Calculated properties

Ca₃SnSe₄ [Cmmm, #65]; TM; theoretical band gap Eg 1.7 eV
ordered CsAuSe₀.₅Te₀.₂₅S₀.₂₅ [Imm2, #44], using the Rb₄Au₄Se₂TeS cell parameters; HSE06; theoretical band gap Eg 2.6 eV
MgHgBeS₃ [Imm2, #44]; HSE06; theoretical band gap Eg 2.6 eV
BaAu₂SiSe₄ [I222, #23]; r2SCAN; theoretical band gap Eg 1.1 eV
GeO2 [Ima2]; CAM-B3LYP; theoretical band gap Eg 8.9 eV; vs lab value: GeO2 (rutile, P42/mnm): band gap = 4.68 eV (10 K, optical absorption)
CaMg₂N₂ [P3̄m1, #164]; M06; theoretical band gap Eg 4.0 eV; vs lab value: band gap = 3.25 eV (powder, optical reflectance)
BaNiZnCl6 [P312]; TASK; theoretical band gap Eg 2.6 eV
Cu₂Ni₄Sn₃Sb₃ [R32, #155]; PBEsol; theoretical band gap Eg 0.0 eV
InAlGa2TeSe3 [Cm]; HSE06+D3(BJ); theoretical band gap Eg 1.3 eV
Cu₂RhAl₃ [Cmmm, #65]; PBEsol+DMFT; theoretical band gap Eg 0.0 eV
Ba₂Cu₂CoO₂S₂ [I4/mmm, #139]; LDA; theoretical band gap Eg 0.0 eV
ZrTa2C [Cmmm], +2% biaxial strain in the (001) plane, other dimensions held; HISS; theoretical band gap Eg 0.0 eV
PbHg₃TeSe₃ [Cm, #8]; HSE06; theoretical band gap Eg 1.5 eV
SrGa₂Se₂Te₂ [Cccm, #66]; vdW-DF3-opt1; theoretical band gap Eg 0.9 eV
cubic Sr₂IrNiO₆; TPSS; theoretical band gap Eg 0.2 eV
MgBaSi [P4/nmm]; LDA; theoretical band gap Eg 0.0 eV
PtGaAl2 [Cmcm]; r2SCAN+rVV10; theoretical band gap Eg 0.0 eV
Li2MgPbSe4 [I-4]; HSE06; theoretical band gap Eg 1.9 eV
SrAl2B2O7 [R32]; HSE06; theoretical band gap Eg 6.4 eV
CuHg2AlS4 [I-42m]; LDA+U; theoretical band gap Eg 0.5 eV
Li6OTe2 [P-3m1]; PBEsol; theoretical band gap Eg 1.5 eV
ordered Sn₀.₁₂₅Ge₀.₁₂₅Si₀.₇₅ [Pm, #6], under +1.5% shear between [100] and [001]; HSE06; theoretical band gap Eg 0.4 eV
TiW₂MoS₂Se₆ [Pmm2, #25]; HSEsol; theoretical band gap Eg 0.0 eV
MgScPdIn [F4̄3m, #216]; r2SCAN; theoretical band gap Eg 0.0 eV